First-principles data

## Ba4Sb2O (space group I4mm, #107)
HSE results
V/N: 37 Å³/atom
experiment: Ba4Sb2O (I4/mmm): volume = 33.55 Å³/atom (diffraction)

## Hf2Ta2CN3 (space group P4mm, #99)
PET-OMat-S (machine-learned potential) results
V/N: 11 Å³/atom